Computed values

## C15 ZrCr₂
r2SCAN results
lattice parameter a: 7.093 Å
lab value: a = 7.198 Å (C15, baked, X-ray diffraction)

## Ba₂MnO₃ in #15
PBEsol results
remark: not the ground state
formation energy: -2.23 eV per atom

## AlSb in #136, (110) face, 13.3 Å thick
SOGGA results
ionization potential (IP): 4.86 eV
lab value: AlSb (F-43m): ionisation energy = 5.22 eV ((110) face)

## Zr₆SnBi₂ in #189, (101̄0) face, 6.7 Å thick
MACE-MPA-0 (machine-learned potential) results
specific surface energy: 1.06 J m-2

## Fe8Si in I4/mmm, (101) surface, 12.5 Å film
r2SCAN results
remark: doubtful: this method may have relaxed the cell to another structure than the given one
electron work function: 4.04 eV

## Ag₄BiSb₃O₄S₄ in #107
r²SCAN+D3(BJ) results
formation energy: -0.70 eV per atom

## HfS₂ in #12
optB88-vdW results
orientationally averaged effective hole mass (harmonic average): 0.788 m0

## Pd8InGa2 in Immm, (001) surface, 18.2 Å film
PET-OMAD-S (machine-learned potential) results
specific surface energy: 1.61 J m-2

## CaRuFeSi₂ in #119, neutral V_Ru defect, 25-atom simulation cell
LDA results
remark: doubtful: the cells may be in different spin or electronic states, so their differences needn't come from the stated change
near-Fermi-level density of states (DOS, window half-width ≈ 0.4 eV): 0.820 states/eV per atom

## SnGe4SSe4 in R3m, (11-20) surface, 3.9 Å film
r2SCAN results
electron affinity: 3.80 eV

## Sn₂Ge₂STe₃ in #6, neutral V_Sn defect (2-fold site), relative to the pure elements, supercell of 32 atoms
r²SCAN+rVV10 results
defect formation energy: 1.73 eV

## CuAl₇ in #1, neutral Cu_Al defect (next to 12 Al), 32-atom simulation cell
PBEsol results
near-Fermi-level density of states (DOS, window half-width ≈ 0.4 eV): 0.347 states/eV per atom

## Mg₂Cd₃S₄Te in #160
PET-OMat-S (machine-learned potential) results
cell volume per atom: 27.0 Å³ per atom

## SrRh2P2 in I4/mmm, S substituting for P, 1 in 10
PBEsol results
energy of substitution: 0.35 eV

## rutile-type ZrO2 in P42/mnm
HSE06 results
cell volume per atom: 12.8 Å³ per atom
lab value: ZrO2 (P21/c): volume = 11.70 Å³/atom (diffraction)

## FeCoSi in Pnma, (010) surface, 3.7 Å film
PBEsol+DMFT results
largest local d moment surviving at long times in the paramagnet: 1.854 μB
largest equal-time local magnetic moment of any d shell: 2.349 μB
QP mass enhancement: 3.706